Stillinger-Weber (force field) run on Hg3ZnSe2Te2 (space group Cm) finished: modulus of rigidity (Hill average) = 17.98 GPa, polycrystalline Young's modulus (Hill) = 48.21 GPa, VRH Poisson's ratio = 0.341, longitudinal wave speed cL in a polycrystal = 3.122 km/s, transverse acoustic velocity vT in polycrystalline form = 1.534 km/s, ΘD (elastic) = 166.2 K
DFT-PBEsol run on PbCaH₄ (space group Pmn2₁) finished: a-axis length = 3.616 Å, lattice parameter b = 5.797 Å, lattice parameter c = 7.083 Å, mass density = 5.622 g cm⁻³, ⟨dNN⟩ = 2.278 Å, shortest interatomic contact = 2.179 Å
DFT-PBEsol run on ordered Ba₀.₈Sr₀.₂ (space group I4/m), (100) slab, 5.4 Å thick finished: E_vac − EF = 2.41 eV
PBE+D3(BJ) run on wurtzite CdO (space group P6₃mc), (101̄0) slab, 15.7 Å thick (remark: doubtful: it includes the strain energy of another functional's geometry) finished: surface energy σ = 1.09 J m⁻²; vs lab value: CdO (Fm-3m): mean surface energy 0.5 J/m² (rough surface enthalpy from heat of dissolution of powder, heat of solution calorimetry)
PBE+D3 run on CdI2-type MgI₂, 2D sheet, 4-layer finished: VBM depth below vacuum = 6.37 eV
r²SCAN+D3(BJ) run on ordered In₀.₅Ga₀.₅Se (space group R3m), 2D sheet, 4-layer finished: ⟨dNN⟩ = 2.555 Å, thickness between the outermost atoms = 29.85 Å, average spacing between adjacent layers = 8.262 Å
rev-vdW-DF2 run on Hf3SSe2Te3 (space group Cm) (remark: doubtful: it includes the strain energy of another functional's geometry) finished: formation energy from the elements = -1.13 eV/atom
HSE06@PBE run on Al₂SiO₅ (space group Cmcm), (001) slab, 13.6 Å thick finished: calculated energy gap = 6.85 eV; vs lab value: bulk Al2SiO5 (Pnma): band gap 9.1 eV (single crystal, XPS valence edge plus core-level electron energy loss onset)
DFT-PBEsol run on ordered In₀.₃₇₅Al₀.₆₂₅P (space group Cm), substitutional Ge on the Al site (GeAl) (site 4 of 5), 1/10 substitution finished: a-axis length = 25.96 Å, lattice parameter b = 3.995 Å, lattice parameter c = 6.861 Å, ⟨d⟩ from the doped site to its 4 NNs = 2.401 Å, ΔV/V (per-atom volumes) = 0.032 %
DFT (LDA) run on Pb3Si2C (space group I-4m2) finished: N(E) within ~0.4 eV of EF = 0.220 states/eV per atom
SevenNet-l3i5 (machine-learned potential) run on Ru₃Rh (space group Pmmn), (010) slab, 8.6 Å thick finished: surface energy σ = 2.33 J m⁻²
DFT (LDA) run on AlB2-type ZrB₂, (112̄0) slab, 7.8 Å thick finished: E_vac − EF = 4.17 eV; vs lab value: ZrB2 (P6/mmm): work function 3.69 eV (extrapolated to 0 K from linear high-temperature dependence)
DFT-PBEsol run on Ge2Sb4SeSTe6, sheet (remark: doubtful) finished: conduction band minimum below the vacuum level = 4.10 eV
DFT-PBE run on Sc2CN (space group P4/mmm) finished: cell volume per atom = 12.1 Å³ per atom
GLLB-SC run on ordered GeS₀.₅Se₀.₅ (space group Pmc2₁), 2D sheet, 2-layer finished: calculated Eg^dir = 2.106 eV; vs lab value: bulk GeS0.5Se0.5 (alloy, Pnma): smallest direct gap 1.38 eV (polarised absorption and photoreflectance)
DFT-PBE run on ordered Mg₀.₂₅Zn₀.₇₅S (space group P4̄3m) finished: formation energy from the elements = -0.95 eV/atom
revPBE run on calcite-type LuBO₃, substitutional Cl on the O site (ClO), 16.7% Cl doping finished: total magnetic moment per cell = 1 Bohr magnetons, maximum local spin moment = 0.390 Bohr magnetons
DFT-PBE run on PbHfS₃ (space group Pnma), (010) slab, 3.8 Å thick finished: surface energy σ = 0.26 J m⁻²
PET-OMat-S (machine-learned potential) run on Rb2Sn4Cl5Br5 (space group Cm) finished: formation energy from the elements = -1.32 eV/atom
DFT-HSE06 run on ZrSSe (space group P3̄m1), 2D sheet, 4-layer finished: conduction band minimum below the vacuum level = 5.02 eV
DFT-PBEsol run on ordered Hf₀.₅Ti₀.₅Ge (space group Amm2) (remark: doubtful: it includes the strain energy of another functional's geometry) finished: formation energy from the elements = -0.52 eV/atom
MACE-MPA-0 (machine-learned potential) run on kotulskite (PdTe) (space group P63/mmc) finished: cell volume per atom = 22.4 Å³ per atom; vs lab value: volume 21.17 Å³/atom (diffraction)
DFT-PBE run on ordered Sn₀.₂₅Si₀.₂₅Ge₀.₅ (space group P3m1), (112̄0) slab, 6.2 Å thick hydrogen-passivated film finished: calculated Eg^dir = 2.097 eV
DFT-PBE run on β-Ga₂O₃, (001) slab, 5.7 Å thick finished: conduction band minimum below the vacuum level = 5.47 eV; vs lab value: Ga2O3 (C2/m): electron affinity 4 eV